[LDA] rock-salt TiN in Fm-3m: elastic constant C44 = 174.5 GPa, Hill-averaged Poisson ratio = 0.231, v_L (polycrystal) = 10.30 km/s, isotropic aggregate V_S = 6.090 km/s, Debye temperature (elastic) = 961.8 K [experimental value: C44 163 GPa (cubic), Poisson's ratio 0.19 (polycrystal, 298 K), longitudinal speed of sound 9.4 km/s (Brillouin scattering), transverse speed of sound 5.72 km/s (Brillouin scattering), Debye temperature 636 K (rock-salt (B1))]
[SevenNet-l3i5 (machine-learned potential)] LiDy4MnCd2 in R-3m: elastic constant C44 = 12.34 GPa
[PET-OMat-S (machine-learned potential)] Pb4C3Ge in P-4m2: elastic constant C44 = 36.33 GPa, Hill-averaged Poisson ratio = 0.295, v_L (polycrystal) = 3.455 km/s, isotropic aggregate V_S = 1.862 km/s, Debye temperature (elastic) = 219.4 K
[PBEsol] trigonal magnesium germanium nitride (MgGeN2) in P3m1: elastic constant C44 = 53.75 GPa
[PET-OMAD-S (machine-learned potential)] rhombohedral MoSe6Ta3 in R3: elastic constant C44 = 111.3 GPa, Hill-averaged Poisson ratio = 0.285, v_L (polycrystal) = 4.665 km/s, isotropic aggregate V_S = 2.560 km/s, Debye temperature (elastic) = 315.7 K
[PBE] tetragonal Al2Bi3In in I-4m2 (remark: doubtful): elastic constant C44 = 24.58 GPa, Hill-averaged Poisson ratio = 0.275, v_L (polycrystal) = 3.164 km/s, isotropic aggregate V_S = 1.763 km/s, Debye temperature (elastic) = 177.8 K
[LDA] wurtzite indium arsenide (remark: doubtful): elastic constant C44 = 21.99 GPa, Hill-averaged Poisson ratio = 0.311, Vickers hardness (empirical model) = 3.886 GPa, v_L (polycrystal) = 4.055 km/s, isotropic aggregate V_S = 2.124 km/s, Debye temperature (elastic) = 234.0 K [experimental value: InAs (F-43m): Poisson's ratio 0.3, microindentation hardness 3.84 GPa, longitudinal speed of sound 4.35 km/s, transverse speed of sound 2.35 km/s; InAs (cubic, F-43m): Debye temperature 248 K (300 K)]
[MACE-MPA-0 (machine-learned potential)] tetragonal In2NP in P-4m2: elastic constant C44 = 33.62 GPa
[PET-OMat-S (machine-learned potential)] InGa2PBi2 in P3m1: elastic constant C44 = 15.81 GPa
[PET-OMat-S+D3(BJ) (machine-learned potential)] hexagonal MoSe2Te2W in P-6m2: elastic constant C44 = 19.91 GPa, Hill-averaged Poisson ratio = 0.238
[PBEsol] trigonal sulfur (S) in P3_121 (remark: doubtful): elastic constant C44 = 7.67 GPa, Hill-averaged Poisson ratio = 0.257 [experimental value: S (amorphous, glassy): Poisson's ratio 0.379 (273 K)]
[r2SCAN+D3(BJ)] K in Im-3m: elastic constant C44 = 2.75 GPa, Hill-averaged Poisson ratio = 0.334 [experimental value: C44 1.88 GPa (bcc, single crystal, 295 K, adiabatic), Poisson's ratio 0.35 (bcc, 298 K, annealed)]
[EAM (force field)] tetragonal AgPd3 in I4/mmm: elastic constant C44 = 62.45 GPa, Hill-averaged Poisson ratio = 0.385
[PET-OMAD-S (machine-learned potential)] wurtzite aluminum phosphide in P6_3mc: elastic constant C44 = 33.35 GPa, Hill-averaged Poisson ratio = 0.290, Vickers hardness (empirical model) = 6.077 GPa, v_L (polycrystal) = 7.606 km/s, isotropic aggregate V_S = 4.139 km/s, Debye temperature (elastic) = 502.4 K [experimental value: AlP (F-43m): microindentation hardness 5.5 GPa, Debye temperature 687 K (300 K)]
[PET-MAD-S 1.6 (machine-learned potential)] rhombohedral CsF4Lu in R-3m: elastic constant C44 = 28.84 GPa, Hill-averaged Poisson ratio = 0.304, v_L (polycrystal) = 3.958 km/s, isotropic aggregate V_S = 2.099 km/s, Debye temperature (elastic) = 268.1 K
[PET-MAD-S 1.6 (machine-learned potential)] rhombohedral BeCd4Mg2Se7 in R3m: elastic constant C44 = 16.33 GPa, Hill-averaged Poisson ratio = 0.345, v_L (polycrystal) = 3.929 km/s, isotropic aggregate V_S = 1.909 km/s, Debye temperature (elastic) = 214.5 K
[rev-vdW-DF2] tetragonal BaO2Sn in P4/nmm, keeping the PbSnO2 lattice: elastic constant C44 = 17.25 GPa
[PET-MAD-S 1.6 (machine-learned potential)] rhombohedral GaIn6SeTe6 in R3m: elastic constant C44 = 18.98 GPa
[CHGNet 0.3.0 (machine-learned potential)] tetragonal Ag2InO5Sb in P4mm: elastic constant C44 = 4.31 GPa, Hill-averaged Poisson ratio = 0.400
[PET-OMat-S (machine-learned potential)] tetragonal Al2CuIr in P4/mmm: elastic constant C44 = 99.72 GPa, Hill-averaged Poisson ratio = 0.322, v_L (polycrystal) = 5.079 km/s, isotropic aggregate V_S = 2.601 km/s, Debye temperature (elastic) = 363.9 K
[PBEsol] B2 YZn: elastic constant C44 = 46.74 GPa, melting point = 1279 K, Hill-averaged Poisson ratio = 0.277, v_L (polycrystal) = 4.360 km/s, isotropic aggregate V_S = 2.420 km/s, Debye temperature (elastic) = 287.3 K [experimental value: C44 47.3 GPa (single crystal, single-crystal measurement), melting point 1378 K, Debye temperature 306.8 K (single crystal, from elastic constants, single-crystal elastic constants)]
[PET-OMAD-S+D3(BJ) (machine-learned potential)] Y2Ga3Al2N7 in R3m: elastic constant C44 = 97.85 GPa, Hill-averaged Poisson ratio = 0.268, v_L (polycrystal) = 7.627 km/s, isotropic aggregate V_S = 4.293 km/s, Debye temperature (elastic) = 655.0 K
[EAM (force field)] rhombohedral CuTi in R-3m (remark: doubtful: it relaxed to a cell whose proportions differ from the given one's by over 8%): elastic constant C44 = 32.54 GPa, Hill-averaged Poisson ratio = 0.355, v_L (polycrystal) = 4.578 km/s, isotropic aggregate V_S = 2.171 km/s, Debye temperature (elastic) = 294.7 K [experimental value: Cu0.5Ti0.5 (alloy, amorphous): Debye temperature 326 K (calorimetric, melt-spun ribbon, from low-temperature T^3 term, pulse calorimetry); CuTi (amorphous): Poisson's ratio 0.36 (293 K)]
[SevenNet-l3i5 (machine-learned potential)] tetragonal Br6CsKSn2 in P4/mmm: elastic constant C44 = 3.82 GPa
[PET-MAD-S 1.6 (machine-learned potential)] trigonal ordered Cd0.375Mg0.625S in P3m1: elastic constant C44 = 16.03 GPa
[PET-OMAD-S+D3(BJ) (machine-learned potential)] InGaS2 in P-3m1: elastic constant C44 = 11.90 GPa, Hill-averaged Poisson ratio = 0.281
[MACE-MPA-0 (machine-learned potential)] trigonal Al2NP in P3m1: elastic constant C44 = 53.89 GPa
[PBEsol] rhombohedral C2MnO6Zn in R-3: elastic constant C44 = 42.43 GPa, largest atomic spin magnetic moment = 4.488 μB, Hill-averaged Poisson ratio = 0.318, v_L (polycrystal) = 6.751 km/s, isotropic aggregate V_S = 3.487 km/s, Debye temperature (elastic) = 544.8 K
[PET-OMAD-S+D3(BJ) (machine-learned potential)] trigonal ordered AlAs0.5Sb0.5 in P3m1: elastic constant C44 = 25.43 GPa, Hill-averaged Poisson ratio = 0.296, Vickers hardness (empirical model) = 4.421 GPa, v_L (polycrystal) = 4.941 km/s, isotropic aggregate V_S = 2.657 km/s, Debye temperature (elastic) = 301.7 K
[PBEsol] Co4N in Pm-3m, on the lattice of Mn4N: elastic constant C44 = 84.93 GPa, largest atomic spin magnetic moment = 1.907 μB, Hill-averaged Poisson ratio = 0.304, v_L (polycrystal) = 6.749 km/s, isotropic aggregate V_S = 3.583 km/s, Debye temperature (elastic) = 552.6 K [experimental value: Co4N (Pm-3m): ordered moment 1.43 μB (film, for Co, 300 K, XMCD)]
[PET-MAD-S 1.6 (machine-learned potential)] tetragonal AgH2Li in I4_1/amd (remark: doubtful: it relaxed to a cell whose proportions differ from the given one's by over 8%): elastic constant C44 = 21.70 GPa, Hill-averaged Poisson ratio = 0.285, v_L (polycrystal) = 3.955 km/s, isotropic aggregate V_S = 2.169 km/s, Debye temperature (elastic) = 340.0 K
[PET-OMat-S (machine-learned potential)] rhombohedral zinc germanium nitride (ZnGeN2) in R3m: elastic constant C44 = 69.28 GPa